DFT results

LDA predicts that Ga4SSe2Te (space group P3m1) has a volume of 24.0 Å³ per atom.
PBE0@PBE gives cotunnite-type H2Sr a calculated smallest direct gap of 5.671 eV.
r2SCAN+D3(BJ)-ATM gives B2 LaMg (-2% isotropic strain within the (001) plane) a density of states within about 0.2 eV of the Fermi level of 0.981 states/eV per atom, a mean Fermi velocity of 3.777 10⁵ m/s, an energy relative to the unstrained cell of 3.468 meV/atom and a mean in-plane stress, positive in tension of -0.898 GPa.
GGA-PBEsol predicts that AuPb4 (space group Ccce) (starting from the Ccca structure) has an energy of formation of -0.03 eV per atom.
GGA-PBE gives AlAs2Ga2Sb (space group P3m1) a volume of 25.7 Å³ per atom.
GLLB-SC gives GeN2OSi (space group P21) a mean electron mass of 0.44 electron masses.
MACE-MPA-0 (machine-learned potential) gives Hf2GeSiO8 (space group Cmm2) (remark: without LO-TO splitting) a top optical phonon of 829 cm⁻¹.
GGA-PBE predicts that CuPt-ordered GaAs0.5Sb0.5 (external pressure of 3 GPa) has a density of states within about 0.2 eV of the Fermi level of 0.021 states/eV per atom.
r²SCAN gives GaLiO4Si (space group C2/m) a mean electron mass of 0.43 electron masses.
GGA-PBEsol gives HfTi2SiO8 (space group Pmmm) a mean electron mass of 0.90 electron masses.
PBE+U gives CrNi6O8 (space group R-3m) a lattice constant a of 5.954 Å and a lattice constant c of 14.54 Å.
When CdTe (zincblende, F-43m) is measured, the bulk modulus is 42 GPa (powder, high-pressure XRD). GGA-PBEsol predicts that wurtzite CdTe (space group P63mc) has a bulk modulus of 41 GPa.
WC predicts that an isolated sheet of S3Se3Sn2Ti (uniaxial Δa/a_0 = -0.5%, with a the shortest lattice vector) (remark: doubtful) has a work function of 5.93 eV.
rev-vdW-DF2 gives TaNb4CN4 (space group Amm2) (at 12 GPa) a density of states within about 0.2 eV of the Fermi level of 0.306 states/eV per atom.
RPBE gives AlCo2Ni (space group P-6m2) a density of states within about 0.2 eV of the Fermi level of 1.148 states/eV per atom, a mean Fermi velocity of 1.914 10⁵ m/s, a spin polarisation near the Fermi level of -64.65 % and a largest spin moment on one atom of 1.496 μB.
MACE-MPA-0 (machine-learned potential) gives FeNiO2 (space group C2/m) (+2% biaxial strain in the (100) plane, other dimensions held) (remark: doubtful) an energy relative to the unstrained cell of 10.67 meV/atom and a mean in-plane stress, positive in tension of 8.021 GPa.
LDA gives rock-salt LiCl (space group Fm-3m) (at 3 GPa) a hole mass (harmonic mean over directions) of 1.123 m_e.
optB88-vdW gives CGeSn2 (space group R3m) (remark: doubtful: it includes the strain energy of another functional's geometry) an energy of formation of 0.63 eV per atom.
Experiment gives ZnO (P63mc) a highest zone-centre phonon of 552 cm⁻¹ (the silent B1 mode, at 10 K, by inelastic neutron scattering, on a single crystal). PBE+D3(BJ) predicts that ZnO (space group P63/mmc) (remark: without LO-TO splitting) has a top optical phonon of 524 cm⁻¹.
revPBE gives GeNi3PtSi (space group P3m1) (remark: doubtful: it includes the strain energy of another functional's geometry) an energy of formation of -0.33 eV per atom.
r²SCAN predicts that a sheet of Hf3S5Se has an electron affinity of 5.00 eV.
GGA-PBE gives Mg4PCl5 (space group P-62m) (remark: doubtful) a hole mass (harmonic mean over directions) of 3.447 m_e.
GGA-PBEsol predicts that KAgVF6 (space group F-43m) has a largest spin moment on one atom of 0.964 μB.
In experiments on Sc2CdSe4 (Fd-3m), a = 11.208 Å (experimental value from ICSD). GGA-PBEsol predicts that Sc2CdSe4 (space group Fd-3m) has a density of 4.923 g/cm³, a mean distance to the nearest neighbour of 2.634 Å, a lattice constant a of 11.18 Å and a mean distance from the Sc site to its 6 nearest neighbours of 2.691 Å.
r²SCAN gives MoRu3Si3Ta2 (space group Amm2) a volume of 14.4 Å³ per atom.
GGA-PBEsol gives Au2Ge2Te5 (space group P3m1) (P3m1 configuration, 14% heteroatomic pairs) an energy of formation of -0.08 eV per atom.
MACE-MPA-0+D3(BJ) (machine-learned potential) gives ordered Ge0.5Si0.5O2 (space group I-4) a bulk modulus of 26 GPa.
MACE-MPA-0 (machine-learned potential) gives Cs2NbO6Ta (space group Pmm2) an energy of formation of -2.62 eV per atom.
Experimentally, Au2Bi (Fd-3m) at ambient pressure has a volume of 20.87 Å³/atom (diffraction). TPSS predicts that maldonite (Au2Bi) (external pressure of 1.5 GPa) has a volume of 21.1 Å³ per atom.
PBE0 gives ordered In0.5Sc0.5N (space group P3m1) (+2% uniaxial deformation along [1-100]) a calculated band gap of 3.11 eV.
GGA-PBEsol gives Na6SnWO8 (space group P2) (remark: doubtful) a mean electron mass of 0.96 electron masses.
GGA-PBE gives GaGe2Nb (space group P63mc) an energy of formation of 0.21 eV per atom.